C8H8BrNO2 (P21): calculated and measured properties

### Volume
| source | value | notes |
|---|---|---|
| r2SCAN+D3(BJ) | 10.27 Å³/atom | calculated |
| PET-OMat-S+D3(BJ) (machine-learned potential) | 10.37 Å³/atom | calculated |
| r2SCAN+rVV10 | 10.11 Å³/atom | calculated |
| r2SCAN+D3(BJ)-ATM | 10.39 Å³/atom | calculated |
| rVV10 | 10.24 Å³/atom | calculated |
| lab | 10.97 Å³/atom | 296 K, diffraction |